Computed values

Calculations on Ag in R-3m with r²SCAN yield a cell volume per atom of 17.4 Å3/atom. As measured, Ag (Fm-3m) has a volume of 17.06 Å³/atom (diffraction).
Calculations on a 2D slab of GaSe with PBE yield a VBM depth below vacuum of 5.82 eV.
With PBEsol, we obtain for the (110) face of AlSb (thickness t = 8.8 Å) (remark: doubtful: it includes the strain energy of another functional's geometry) a surface energy γ of 0.63 J m-2.
Calculations on the (11-20) face of Zn3CdS2Se2 in P3m1 (thickness t = 6.0 Å) with revPBE yield a calculated minimum direct band gap of 2.184 eV.
With r²SCAN, we obtain for Co2CeSi2 in I4/mmm a N(E) within ~0.4 eV of E_F of 1.044 states/eV per atom.
Calculations on a Bi atom occupying a Sn lattice site (Bi_Sn) in SnSiO4 in P-42_1m (sublattice concentration 1/4) with PBE (remark: doubtful: it includes the strain energy of another functional's geometry) yield an energy of substitution of 2.79 eV.
With WC, we obtain for a neutral vacancy on the Sb sublattice (V_Sb) (3-fold site) in a sheet of Sb2Se3 (calculated in a cell of 30 atoms) (remark: doubtful) a work function of 5.32 eV.
With r²SCAN, we obtain for a P atom occupying an O lattice site (P_O) (site 1 of 2) in NaO in P31m (sublattice concentration 1/18) a lattice parameter along the a axis of 6.278 Å, a c of 4.499 Å, a ⟨d_NN⟩ at the dopant site of 1.645 Å and a ΔV/V (per-atom volumes) of 6.156 %.
Calculations on a neutral interstitial H atom (H_i) in löllingite (FeAs2) (calculated in a cell of 24 atoms) with PBEsol yield a total magnetic moment per cell of 0.983 μB and a largest atomic spin magnetic moment of 0.312 μB.
Calculations on the (10-10) face of MoP in P6_3/mmc (thickness t = 5.5 Å) with revPBE yield a work function of 4.85 eV.
Calculations on the (11-20) surface of HfWN2 in P-6m2 (4.4 Å film) with MACE-MPA-0 (machine-learned potential) yield a surface energy γ of 1.44 J m-2.
Calculations on a 2D slab of Ge2TeSe in Pmc2_1 (4L) with rev-vdW-DF2 (remark: doubtful) yield a cleaving energy of 0.45 J m-2.
With PBE, we obtain for an O atom occupying a N lattice site (O_N) (site 4 of 4) in Ge3Si3N8 in Imm2 (sublattice concentration 1/16) an energy of substitution of -0.79 eV.
Calculations on the (010) face of VNbO5 in Cm (thickness t = 3.7 Å) with PBEsol yield a calculated E_g of 2.23 eV.
With HSE06, we obtain for WMoSe4 in P-6m2 a calculated largest spacing between adjacent energy levels near the Fermi level of 1.276 eV and a calculated electronic gap between occupied and empty levels of 1.276 eV. Experiment gives Mo0.5W0.5Se2 (monolayer, P63/mmc) an optical gap of 1.57 eV (monolayer, 300 K, photoluminescence).
Calculations on 2H-WTe2 in P63/mmc with PBE yield a reciprocal of the direction-averaged inverse hole effective mass of 0.475 m0.
Calculations on GaCuSTe in Pm with LDA yield a calculated E_g of 0.00 eV.
Calculations on GaAlP2 in P-4m2 with PBE+D3 yield a cell volume per atom of 20.6 Å3/atom.
Calculations on SnHfSe4 in I4_1/a with PET-OMat-S (machine-learned potential) yield a ΔE_f of -0.68 eV/atom.
Calculations on a N atom occupying an O lattice site (N_O) in monoclinic NiNaO2 (25% N doping) with PBEsol yield a N(E) within ~0.4 eV of E_F of 0.282 states/eV per atom, a spin polarization around the Fermi energy of 82.31 %, a total magnetic moment per cell of 1 μB and a largest atomic spin magnetic moment of 0.730 μB.
Calculations on a neutral vacancy on the Si sublattice (V_Si) (next to 5 Si and 5 W) in W2NbSi6 in C2/m (calculated in a cell of 27 atoms) with PBE yield a mean radial shift ⟨Δr⟩ of the defect's first neighbours (negative if inward) of -0.022 Å and a maximum host-atom displacement of 0.123 Å.
With PBE, we obtain for Hg3Cd3S3TeSe2 in P31m a cell volume per atom of 29.2 Å3/atom.
With optB88-vdW, we obtain for the (001) face of C49 TiSi2 in Cmcm (thickness t = 3.5 Å) a work function of 4.46 eV. In experiments on TiSi2 (Fddd), the work function is 3.95 eV.
With PBE0@PBE, we obtain for a sheet of InGaSe2 in R3m (1 layer) (remark: doubtful) a VBM depth below vacuum of 6.68 eV.